Q: What does DFT-r2SCAN give for Ga<sub>5</sub>InAs<sub>3</sub>Sb<sub>3</sub> [P3m1, trigonal]?
A: The lattice constant a is 4.232 Å, the lattice constant c is 20.71 Å, the density is 5.445 g/cm³, the mean distance to the nearest neighbour is 2.551 Å, the shortest distance from In to its first shell of neighbours is 2.617 Å and the longest distance from In to its first shell of neighbours is 2.646 Å.

Task: estimate the r2SCAN+D3(BJ) result for Ga<sub>3</sub>InTe<sub>3</sub>Se [P3m1, trigonal] ((0001) biaxial strain, ε = -0.75%).
Answer: lattice constant a 4.028 Å, lattice constant c 17.05 Å, density 5.446 g/cm³, mean distance to the nearest neighbour 2.583 Å, shortest distance from Se to its first shell of neighbours 2.645 Å and longest distance from Se to its first shell of neighbours 2.645 Å

Q: What does DFT-r2SCAN give for Mg<sub>2</sub>SrH<sub>6</sub> [P4/mmm, tetragonal] (at a pressure of 12 GPa)?
A: The lattice constant a is 3.514 Å, the lattice constant c is 7.609 Å, the density is 2.514 g/cm³, the mean distance to the nearest neighbour is 1.873 Å, the shortest distance from Sr to its first shell of neighbours is 2.406 Å and the longest distance from Sr to its first shell of neighbours is 2.485 Å.

Task: estimate the DFT-PBEsol result for Au2 S1 Te1 [Cmc2₁].
Answer: lattice constant a 3.865 Å, lattice constant c 8.062 Å, density 9.698 g/cm³, mean distance to the nearest neighbour 2.506 Å and mean distance from S to its 4 nearest neighbours 2.559 Å

Task: estimate the DFT-r2SCAN result for Sn<sub>2</sub>InAu [P4/mmm, tetragonal].
Answer: lattice constant a 3.412 Å, lattice constant c 8.397 Å, density 9.331 g/cm³ and mean distance to the nearest neighbour 3.102 Å

When N3SO2F (Cc) is measured, a = 7.002, b = 13.512, c = 5.017 Å (150 K, X-ray diffraction, on the paper's own axes).
Q: What does r2SCAN+D3(BJ) give for fluorosulfonyl azide [Cc, monoclinic] (at a pressure of 1 GPa) (remark: doubtful: two programs disagree under rVV10)?
A: The lattice constant a is 6.760 Å and the change in volume is -6.656 %.

Task: estimate the DFT-r2SCAN result for Sn<sub>2</sub>CdBeSbAs<sub>3</sub> [Cm, monoclinic].
Answer: lattice constant a 8.508 Å, lattice constant b 8.517 Å, lattice constant c 7.201 Å, density 5.524 g/cm³, mean distance to the nearest neighbour 2.428 Å and β of the conventional cell 125.7 °

Task: estimate the DFT-HSE06 result for Zr4Fe2Ni2Bi3Sb [C2].
Answer: lattice constant a 13.70 Å, lattice constant b 6.149 Å, lattice constant c 6.147 Å, density 9.612 g/cm³, mean distance to the nearest neighbour 2.613 Å and β of the conventional cell 116.4 °

Q: What does DFT-r2SCAN give for ordered HfTe<sub>0.75</sub>Se<sub>0.25</sub> [C2, monoclinic]?
A: The lattice constant a is 5.283 Å, the lattice constant b is 12.91 Å, the lattice constant c is 5.279 Å, the density is 10.84 g/cm³, the mean distance to the nearest neighbour is 2.815 Å and the β of the conventional cell is 90.02 °.

Q: What does DFT-r2SCAN give for CsCo2P2 [I4/mmm] (+1.6% uniaxial strain along [001])?
A: The lattice constant a is 3.661 Å, the lattice constant c is 14.83 Å, the density is 5.227 g/cm³, the mean distance to the nearest neighbour is 2.469 Å, the shortest distance from P to its first shell of neighbours is 2.183 Å and the longest distance from P to its first shell of neighbours is 2.183 Å.

Task: estimate the DFT-r2SCAN result for TlKSeS [Ima2, orthorhombic] (uniaxial strain ε = +1.5% along [010]).
Answer: lattice constant a 7.019 Å, lattice constant b 8.120 Å, lattice constant c 7.956 Å, density 5.193 g/cm³, mean distance to the nearest neighbour 2.816 Å and shortest distance from Tl to its first shell of neighbours 2.584 Å

As measured, unstrained MgTe (wurtzite, P63mc) has a density of 3.85 g/cm³.
Task: estimate the DFT-r2SCAN result for rock-salt magnesium telluride ((111) biaxial strain, ε = +3%).
Answer: lattice constant a 6.031 Å, density 4.606 g/cm³, mean distance to the nearest neighbour 3.016 Å, shortest distance from Mg to its first shell of neighbours 3.016 Å, longest distance from Mg to its first shell of neighbours 3.016 Å and strain normal to the (111) plane -1.682 %